[r²SCAN] ordered Ga0.5Al0.5Sb (space group R3m), (0001) biaxial strain, ε = +2.4%: mean atomic volume = 30.3 Å3/atom
[GGA-PBEsol] LaBiO2Cl2 (space group P4mm) (remark: doubtful): orientationally averaged effective hole mass (harmonic average) = 1.795 mₑ
[rVV10] Bi3AlS6 (space group R3m) (remark: without LO-TO splitting): highest optical phonon frequency at Γ = 326 cm-1
[r²SCAN] YGaCO (space group R-3m), uniaxially strained by -4.5% along [1-100], zero transverse strain: mean nearest-neighbour (NN) spacing = 2.050 Å, shortest O nearest-neighbour distance = 1.910 Å, first-shell O bond distance (max.) = 1.910 Å
[SevenNet-0 (machine-learned potential)] Cu4InAu3Sn4 (space group I-42m): aggregate shear-wave velocity VS = 1.123 km/s, θD^el = 138.9 K
[r²SCAN+SOC] RbLi2AsBr6 (space group R-3): mean atomic volume = 32.6 Å3/atom
[r²SCAN-L] ZrRuCoGa (space group F-43m): DOS within ~0.2 eV of EF = 0.130 states/eV per atom
[r²SCAN] TaIr2Cu (space group I4/mmm), -1.6% biaxial strain in the (001) plane (remark: without LO-TO splitting): highest optical phonon frequency at Γ = 204 cm-1
[MACE-MPA-0 (machine-learned potential)] TlHBr2 (space group I4/mcm): mean atomic volume = 30.5 Å3/atom
[TPSSh] KC4N3 (space group P-1): calculated band gap Eg = 4.82 eV
[HSE] AlH3 (alane) (space group R-3c): calculated band gap Eg = 3.66 eV; vs measured: optical gap = 3.72 eV (powder, UV-vis diffuse reflectance absorption edge)
[GGA-PBEsol] TiRuV2N4 (space group P3m1) (remark: without LO-TO splitting): highest optical phonon frequency at Γ = 670 cm-1